crystal & theory & remark & E_form [eV/atom] & lab value \\
\hline
SOD-MgO & DFT (r2SCAN) & doubtful: it includes the strain energy of another functional's geometry & -2.84 & MgO (Fm-3m): formation enthalpy = -601.7 kJ/mol (298 K, Kubaschewski thermochemical tables) \\